Calculated properties

Ni2PrB2C in I4/mmm by r2SCAN -> interband ε2 (3 eV) 12, interband ε2 (5 eV) 6.2
RhBiO3 in Cmcm by HSE06 -> theoretical least direct gap 2.32 eV, theoretical band gap with spin-orbit coupling 1.90 eV, theoretical least direct gap with spin-orbit coupling 2.28 eV [experiment: RhBiO3 (Pnma): band gap 1.3 eV (powder, diffuse reflectance)]
InCa6Si2 in Immm by r2SCAN -> mean Bader charge (Ca) 1.24 e, mean Bader charge (In) -2.52 e, mean Bader charge (Si) -2.15 e
NpScBiO6 in P-31c by r2SCAN -> electron density of states mass 1.3 m_e, effective density of conduction states at 300 K 3.7e+19 per cm³, distance to the next conduction band of its spin 0.14 eV, distance to the conduction bottom of the other spin 0.14 eV, hole mass 25 m_e, hole density of states mass 7.6 m_e
MgSeO4 in Cmce by r2SCAN -> volume 12 Å³ per atom
Fe3O4 in Imma by r2SCAN+U -> magnetisation 0.62 T [experiment: Fe3O4 (Fd-3m): saturation magnetisation 0.603 T (bulk value)]
CaSeHI in P6_3mc by r2SCAN+rVV10 -> quadrupole coupling size (I) 69.5 MHz, highest NQR line (I) 20.8 MHz
ZnRu4Zr3 in R-3m by r2SCAN -> unscreened plasma energy of free electrons 4.18 eV, least unscreened plasma energy over polarisations 4.11 eV, lowest plasmon 13.43 eV, sunlight absorbed by an opaque piece 45 %, daylight through a 10 nm film 20 %, width of hyperbolic range 0.00 eV
Ru2YSb2 in I4/mmm, 99Ru Mössbauer spectrum by r2SCAN -> isomer shift against Ru metal (Ru) -0.68 mm/s, quadrupole coupling (Ru) -0.09 mm/s, field gradient Vzz (Ru) -1.18 ×10²¹ V/m², field gradient's asymmetry (Ru) 0.00
PaPdTlS3 in Cmcm by HSE06 -> theoretical band gap 1.3 eV
MnKPSe5 in C2/m by r2SCAN+rVV10 -> nearest neighbours (P–Se) 2.15 Å, nearest neighbours (Mn–Se) 2.40 Å, nearest neighbours (K–Se) 3.26 Å
IrFe3Y2 in P6_3/mmc by r2SCAN -> electrons per atom (filled shells, Y 4d) 2.3, band centre from the Fermi level (filled shells, Y 4d) -2.20 eV, electrons per atom (filled shells, Fe 3d) 6.7, band centre from the Fermi level (filled shells, Fe 3d) -2.60 eV, electrons per atom (filled shells, Ir 5d) 8.1, band centre from the Fermi level (filled shells, Ir 5d) -2.93 eV
In3CuSe5 in P1 by GW (G0W0@r2SCAN) -> quasiparticle weight at valence top 0.69, quasiparticle weight at conduction bottom 0.77
CoZnCaF6 in P-31c by r2SCAN+U shifted to the HSE06 gap -> onset of direct absorption at 1 per μm 6.82 eV, theoretical onset above band gap 1.67 eV, onset of direct absorption at 10 per μm 8.05 eV, direct absorption at 589 nm 0.00 per μm, efficiency of an ideal solar cell 0.5 μm thick by direct absorption 0.0 %
Ba3Pd9Sn2 in Immm by r2SCAN -> mean interband ε2 from 800 to 2500 nm 31
Pd6CaSi4 in P-6m2 by r2SCAN -> colour CIELAB (L*) 74, colour CIELAB (a*) 2, colour CIELAB (b*) -3, colour CIELAB (C*) 4
CuK5As2 in P6_3/mmc by r2SCAN+rVV10 -> electron density of states mass 0.27 m_e, effective density of conduction states at 300 K 3.5e+18 per cm³, distance to the next conduction band 0.80 eV, hole mass 3.7 m_e, hole density of states mass 12 m_e, effective density of valence states at 300 K 1e+21 per cm³
GaCoFe4 in P4/mmm by r2SCAN+SOC -> orbital moments (spins along c, Co) 0.065 μB, orbital moments (spins along a, Co) 0.075 μB
CoRbBr2F in P2_1/m by r2SCAN+U+rVV10 -> electron density of states mass 17 m_e, effective density of conduction states at 300 K 1.8e+21 per cm³, distance to the next conduction band of its spin 0.00 eV, hole mass 9.8 m_e, hole density of states mass 9.3 m_e, effective density of valence states at 300 K 7.2e+20 per cm³
IrRh2Fe in Cm by r2SCAN -> electrons per atom (filled shells, Fe 3d) 6.5, band centre from the Fermi level (filled shells, Fe 3d) -3.54 eV, electrons per atom (filled shells, Rh 4d) 8.2, band centre from the Fermi level (filled shells, Rh 4d) -3.08 eV, electrons per atom (filled shells, Ir 5d) 7.9, band centre from the Fermi level (filled shells, Ir 5d) -3.59 eV
AlAgSc2 in P4/mmm by r2SCAN -> unscreened plasma energy of free electrons 3.92 eV, least unscreened plasma energy over polarisations 3.81 eV, lowest plasmon 12.53 eV, plasmonic quality −ε1/ε2 at 633 nm 0.37, sunlight absorbed by an opaque piece 44 %, daylight through a 10 nm film 30 %
YCaAsSe in R3m by r2SCAN+rVV10 -> shear modulus 45.1 GPa, Young's modulus 109 GPa, Poisson ratio 0.22, density 4.63 g/cm³, hydrostatic bulk modulus 64.0 GPa, universal anisotropy index 0.29
Pt3NiLa2Sb4 in P-4m2 by r2SCAN -> plasma frequency 3.56 eV, rms Fermi velocity 5.74 ×10⁵ m/s, resistivity times mean free path 24.0 ×10⁻¹⁶ Ω m², lowest plasma frequency 2.52 eV, highest plasma frequency 3.98 eV, resistivity times mean free path along best axis 19.2 ×10⁻¹⁶ Ω m²
NaRb3Te2 in Ibam by r2SCAN+rVV10 -> mean electron effective mass 0.27 electron masses